crystal  space group  case  experiment  functional  remark  result
cubic tantalum monoboride  Fm-3m, No. 225  (001) face, 13.8 Å thick film  -  GGA-PBEsol  -  DOS near EF (about ±0.2 eV) 0.175 states/eV per atom
1T-vanadium(IV) telluride  -  2D sheet, 3 layers thick  -  r²SCAN+rVV10  -  DOS near EF (about ±0.2 eV) 0.579 states/eV per atom; spin polarisation in the vicinity of the Fermi level 71.82 %; largest atomic spin magnetic moment 1.529 Bohr magnetons
SrAl2Si2  P-3m1  (10-11) surface, 13.0 Å film  -  PBE+D3(BJ)  doubtful  DOS near EF (about ±0.2 eV) 0.059 states/eV per atom
trigonal AlAg  P-3m1, No. 164  (10-10) face, 10.3 Å thick film  -  WC  doubtful  DOS near EF (about ±0.2 eV) 0.390 states/eV per atom
monoclinic ScBN2  C2/m, No. 12  (001) face, 9.8 Å thick film  -  GGA-PBEsol  -  DOS near EF (about ±0.2 eV) 0.141 states/eV per atom
orthorhombic VMnO4  Cmmm, No. 65  -  -  GGA-PBEsol  -  DOS near EF (about ±0.2 eV) 0.481 states/eV per atom; spin polarisation in the vicinity of the Fermi level -22.54 %; largest atomic spin magnetic moment 2.597 Bohr magnetons; arithmetic mean of the Voigt and Reuss shear moduli 120.0 GPa; polycrystalline Young's modulus (Hill) 304.6 GPa
PtSTe  P3m1  (11-20) surface, 9.6 Å film  -  PBE+rVV10L  -  DOS near EF (about ±0.2 eV) 0.420 states/eV per atom
titanium disilicide  -  (001) slab, thickness of about 9 Å, with substitution of the outermost Ti by Ta  -  MS2  -  DOS near EF (about ±0.2 eV) 0.637 states/eV per atom
tetragonal sodium iron arsenide  P4/nmm, No. 129  (100) face, 5.8 Å thick film  -  LDA  doubtful  DOS near EF (about ±0.2 eV) 1.198 states/eV per atom
orthorhombic TiHfN  Pmn2_1, No. 31  (100) face, 7.9 Å thick film  -  GGA-PBE  -  DOS near EF (about ±0.2 eV) 0.847 states/eV per atom
orthorhombic FeMnKAs2  Cmme, No. 67  -  -  GGA-PBEsol  -  DOS near EF (about ±0.2 eV) 0.645 states/eV per atom; spin polarisation in the vicinity of the Fermi level -44.20 %; largest atomic spin magnetic moment 1.780 Bohr magnetons
orthorhombic PtZrSi2  Pmn2_1, No. 31  -  -  r²SCAN  -  DOS near EF (about ±0.2 eV) 0.261 states/eV per atom
orthorhombic RuMo2TiN2  Imm2, No. 44  (100) face, 6.3 Å thick film  -  GGA-PBE  -  DOS near EF (about ±0.2 eV) 0.649 states/eV per atom
trigonal Al2V3TiC2  P3m1, No. 156  (11-20) face, 7.3 Å thick film  -  r²SCAN  -  DOS near EF (about ±0.2 eV) 0.588 states/eV per atom
nickel monosilicide  -  (001) slab, thickness of about 11 Å, with substitution of the outermost Si by Al  -  GGA-PBE  -  DOS near EF (about ±0.2 eV) 0.341 states/eV per atom
orthorhombic platinum monosilicide  -  -  -  GGA-PBE  -  DOS near EF (about ±0.2 eV) 0.223 states/eV per atom
orthorhombic W2TiZrN2  Amm2, No. 38  (010) face, 10.6 Å thick film  -  GGA-PBE  doubtful: the cells may differ in a second way, such as a distortion that only some of them made, so their differences needn't come from the stated change  DOS near EF (about ±0.2 eV) 0.635 states/eV per atom
orthorhombic CoMoSi  Pnma, No. 62  (100) face, 9.1 Å thick film  -  GGA-PBE  -  DOS near EF (about ±0.2 eV) 1.041 states/eV per atom
HfTiSi4  Amm2  -  -  AM05  -  DOS near EF (about ±0.2 eV) 0.242 states/eV per atom
tetragonal Fe2LaGe2  I4/mmm, No. 139  (101) face, 3.8 Å thick film  -  GGA-PBE  doubtful  DOS near EF (about ±0.2 eV) 1.260 states/eV per atom
tetragonal iron hemiboride  I4/mcm, No. 140  -  ordered moment 1.9 μB (tetragonal CuAl2-type, for Fe)  revPBE  -  DOS near EF (about ±0.2 eV) 0.802 states/eV per atom; spin polarisation in the vicinity of the Fermi level -14.11 %; largest atomic spin magnetic moment 1.705 Bohr magnetons
Nb2CP MAX phase  -  (11-20) face, 6.5 Å thick film  -  rev-vdW-DF2  -  DOS near EF (about ±0.2 eV) 0.584 states/eV per atom
trigonal HfSTe  P3m1, No. 156  2D sheet, 5 layers thick  -  PBE+D3(BJ)  -  DOS near EF (about ±0.2 eV) 0.225 states/eV per atom
delta-titanium(III) nitride  -  (001) face, 8.4 Å thick film  -  WC  -  DOS near EF (about ±0.2 eV) 0.524 states/eV per atom
tetragonal In4CuAg  I422, No. 97  (100) face, 10.1 Å thick film  -  GGA-PBEsol  -  DOS near EF (about ±0.2 eV) 0.488 states/eV per atom
δ-hafnium(III) nitride  -  (001) face, 9.0 Å thick film  -  GGA-PBEsol  -  DOS near EF (about ±0.2 eV) 0.438 states/eV per atom
B2 MgAu  Pm-3m, No. 221  (110) face, 4.6 Å thick film  -  LDA  -  DOS near EF (about ±0.2 eV) 0.366 states/eV per atom
WMo  Cmmm  -  -  WC  -  DOS near EF (about ±0.2 eV) 0.550 states/eV per atom
Co2NiAl  I4/mmm  (100) surface, 7.1 Å film  -  GGA-PBEsol  -  DOS near EF (about ±0.2 eV) 1.368 states/eV per atom; spin polarisation in the vicinity of the Fermi level -65.71 %; largest atomic spin magnetic moment 1.468 Bohr magnetons
TiIrO4  -  (100) film, about 10 Å thick ({110} on the underlying tetragonal axes), with S for the outermost O  -  GGA-PBE  -  DOS near EF (about ±0.2 eV) 0.611 states/eV per atom
cubic Al3Ir  Pm-3m, No. 221  -  -  GGA-PBE  -  DOS near EF (about ±0.2 eV) 0.267 states/eV per atom; avg. Fermi velocity vF 9.304 10⁵ m/s
Co3Cu  Pm-3m  (111) surface, 8.2 Å film  -  GGA-PBE  doubtful  DOS near EF (about ±0.2 eV) 1.015 states/eV per atom; spin polarisation in the vicinity of the Fermi level -66.37 %